InBP2 (R3m)
functional: GGA-PBEsol
DOS near EF (about ±0.2 eV): 0.056 states/eV per atom

LaAuTi2O6 (#123), in the unit cell of LaAgTi2O6
functional: HSE03
theoretical Eg: 2.3 eV

ZnCd2WN4 (#7), (001) biaxial strain, ε = +1.5%
functional: PBE0@PBE
theoretical Eg (direct): 3.233 eV

VNbO4 (#115)
functional: SevenNet-l3i5 (machine-learned potential)
lowest optical-branch frequency at the BZ center (negative for an imaginary mode): -164.4 1/cm

MoPdGe (#129)
functional: GGA-PBE
DOS near EF (about ±0.2 eV): 0.666 states/eV per atom
isotropically averaged Drude plasma energy: 5.519 eV
ωp (basal plane): 6.246 eV
intraband plasma frequency ωp (E ∥ c): 3.654 eV
orientation-averaged ρλ product: 9.778 10⁻¹⁶ Ω m²
product of resistivity and electron mean free path in the ab plane: 7.894 10⁻¹⁶ Ω m²

CuSbS2 (copper antimony disulfide) (#166)
functional: GGA-PBE
density ρ: 5.415 g/cm³
average nearest-neighbour interatomic distance: 2.630 Å
a: 3.844 Å
c lattice constant: 17.93 Å
avg. NN distance at the Cu site (6 neighbors): 2.580 Å
expt.: CuSbS2 (chalcostibite, Pnma): density = 4.95 g/cm³

ZrSnS4, ultrathin sheet, -0.5% in-plane biaxial strain
functional: WC
EA: 6.3 eV

PtPdSi (Pm)
functional: GGA-PBEsol
shortest Pt–X distance (X in the first shell): 2.378 Å
distance from Pt to its farthest first-shell neighbor: 2.910 Å

normal spinel cobalt gallate, in the unit cell of MnGa2O4
functional: GGA-PBEsol
net magnetization: 0.0 μB/atom

CrFeCo6Si8 (#146)
functional: SevenNet-l3i5 (machine-learned potential)
C44: 69.68 GPa
Poisson's ratio (Voigt–Reuss–Hill average): 0.327
longitudinal wave velocity of the polycrystalline aggregate: 6.734 km s⁻¹
speed of sound (shear waves, polycrystal): 3.416 km s⁻¹
Debye temperature from elastic constants: 511.4 K

LiAgCl2 (#123)
functional: GGA-PBE
compression modulus: 37 GPa

Hg7S5Se2 (#119)
functional: PET-MAD-S 1.6+D3(BJ) (machine-learned potential)
Hill-averaged shear modulus GH: 11.49 GPa
E_Hill: 32.21 GPa
C11: 75.76 GPa
C12: 37.26 GPa
C13: 50.69 GPa
C33: 61.64 GPa

Ti6BSnSi (P-6)
functional: revPBE
DOS near EF (about ±0.2 eV): 0.648 states/eV per atom

PbGe2SiO8 (#5), uniaxially strained by +0.5% along [100]
functional: GGA-PBE
total energy per atom referenced to zero strain: -0.036 meV atom⁻¹
stress along the uniaxial loading direction (positive for tension): 0.100 GPa

TiSi2O6 (C2)
functional: GGA-PBEsol
density ρ: 2.529 g/cm³
average nearest-neighbour interatomic distance: 1.642 Å
a: 9.379 Å
unit cell dimension b: 4.944 Å
c lattice constant: 5.667 Å
∠(a, c) of the conventional cell: 91.40 degrees

Li2AgBi (#225)
functional: r²SCAN
DOS near EF (about ±0.2 eV): 0.288 states/eV per atom
average Fermi velocity: 6.771 10⁵ m/s

HfWTi2Si4 (#6), (001)-plane biaxial strain: +3%, cell clamped out of plane
functional: DFT-LDA
theoretical Eg: 0.0 eV

MgY (#187)
functional: RPBE
speed of sound (shear waves, polycrystal): 2.126 km s⁻¹
Debye temperature from elastic constants: 228.6 K

Zn3S2Se (#156), at a pressure of 3 GPa
functional: GGA-PBE
theoretical Eg (direct): 1.767 eV

2H beta-gallium selenide, (0001) biaxial strain, ε = -0.75%
functional: PBE+D3(BJ)
remark: without LO-TO splitting
ω_max(Γ): 313 1/cm
expt.: unstrained GaSe (hexagonal layered (beta), P63/mmc): highest zone-centre phonon = 306.4 cm⁻¹ (single crystal, Raman scattering)

TaMoC2 (#166), (10-10)-plane biaxial strain: +3.6%, cell clamped out of plane
functional: r²SCAN
remark: doubtful: it includes the strain energy of another functional's geometry
total energy per atom referenced to zero strain: 37.95 meV atom⁻¹

Y4InN5 (#166)
functional: MACE-MPA-0 (machine-learned potential)
Hill-averaged shear modulus GH: 98.33 GPa
E_Hill: 243.4 GPa
C11: 299.4 GPa
C12: 88.12 GPa
C13: 78.26 GPa
C33: 305.1 GPa

ScPb2BiO6 (#123)
functional: LAK
electron effective mass m*: 0.32 m_e

LiAlTi2O6 (#123)
functional: SevenNet-0 (machine-learned potential)
lowest optical-branch frequency at the BZ center (negative for an imaginary mode): -317.2 1/cm

LaPt3Ga2 (P6/mmm), +2% biaxial strain in the (0001) plane
functional: r²SCAN
lattice strain perpendicular to the (0001) planes: -1.424 %

LaCrGe3 (#194), spin polarization neglected
functional: DFT-LDA
DOS near EF (about ±0.4 eV): 0.659 states/eV per atom

Ba2ZrTiO6 (#123), at a pressure of 10 GPa
functional: rigid-ion Morse (force field)
V/N: 13 Å³/atom

RbCaScN2 (#115)
functional: GGA-PBE
formation energy per atom: -0.6 eV/atom

BaCaHfZrO6 (#47)
functional: GGA-PBEsol
V/N: 14 Å³/atom

MoSeTe (#186), (0001)-plane biaxial strain: +1.6%, cell clamped out of plane
functional: PBE+D3(BJ)
average nearest-neighbour interatomic distance: 2.605 Å
shortest Mo–X distance (X in the first shell): 2.550 Å
distance from Mo to its farthest first-shell neighbor: 2.715 Å

MgZnCl4 (C2/m), +1.6% biaxial strain in the (100) plane, other dimensions held
functional: r2SCAN+D4
remark: doubtful: it includes the strain energy of another functional's geometry
total energy per atom referenced to zero strain: 3.811 meV atom⁻¹

alpha-titanium, uniaxially strained by +4.5% along [11-20]
functional: GFN1-xTB (tight binding)
V/N: 19 Å³/atom
expt.: unstrained Ti (P63/mmc): volume = 17.64 Å³/atom (diffraction)